AlAs3B3N (space group #38)
functional: HSE06
electron effective mass: 0.31 m_e

Pt2Se8SnV (space group #12)
functional: rVV10
V/N: 23.0 Å³/atom

La2Ru5Si4 (space group #69)
functional: HSE06
formation energy per atom: -0.96 eV atom⁻¹

tetragonal LaO4V (space group #141)
functional: vdW-DF3-opt1
calculated largest Eg near the Fermi energy: 3.004 eV
calculated occupied-unoccupied gap: 3.004 eV
expt.: LaO4V (monoclinic monazite, P21/c): band gap = 3.4 eV (powder, 300 K, diffuse reflectance)

AsMoP (space group #12), P-site Te, site fraction 1/12
functional: HSE06
average DOS within approximately ±0.4 eV of the Fermi level: 0.203 states/eV per atom

ordered Sn0.4Ge0.6 (space group #8), Sn-site Mn (next to 3 Ge and 1 Sn), site fraction 1/12
functional: LDA
average DOS within approximately ±0.4 eV of the Fermi level: 0.193 states/eV per atom
near-EF spin polarization: 26.93 %
net spin magnetisation per cell: 3.662 μ_B
maximum atom-resolved spin moment: 4.089 μ_B

BaBiCu(11-20) (space group #187), 6.9 Å thick film
functional: r2SCAN+SOC
surface formation energy: 0.65 J/m2

NiPdSb2Sr (space group #129)
functional: SevenNet-l3i5 (machine-learned potential)
V/N: 22.7 Å³/atom

ordered Ga0.375Al0.625P (space group #38), Ga-site Sn (site 2 of 2), site fraction 1/6
functional: PET-OMAD-S (machine-learned potential)
ΔE_sub: 0.78 eV

AgCd2InS4 (space group #121)
functional: HSE03
calculated largest Eg near the Fermi energy: 1.571 eV
calculated occupied-unoccupied gap: 1.571 eV

CoNi3 (space group #123)
functional: PBEsol+DMFT
largest screened d-shell local moment in the paramagnetic phase: 1.060 μ_B
highest instantaneous on-site magnetic moment of the d electrons: 1.677 μ_B
quasi-particle mass in units of the bare band mass: 2.358

skutterudite EuFe4Sb12, neutral Fe-on-Sb antisite defect, 34-atom host supercell, chemical potentials taken from the elemental phases
functional: r2SCAN
remark: not the ground state; doubtful
ΔEf: 1.92 eV

Fe2La2NP2 (space group #12)
functional: HSE06
average DOS within approximately ±0.2 eV of the Fermi level: 0.468 states/eV per atom

CaCu6Ge2 (space group #123)
functional: PBEsol
calculated energy band gap: 0.00 eV

AlFeRu2 (space group #123)
functional: WC
average DOS within approximately ±0.4 eV of the Fermi level: 0.707 states/eV per atom
near-EF spin polarization: -1.36 %
maximum atom-resolved spin moment: 2.464 μ_B

HfPd6Zn5 (space group Cmmm), neutral Hf-on-Zn antisite (site 1 of 3), 36-atom cell
functional: r2SCAN
average outward displacement of the defect's nearest neighbors: 0.036 angstrom
maximum atomic displacement in the host lattice: 0.086 angstrom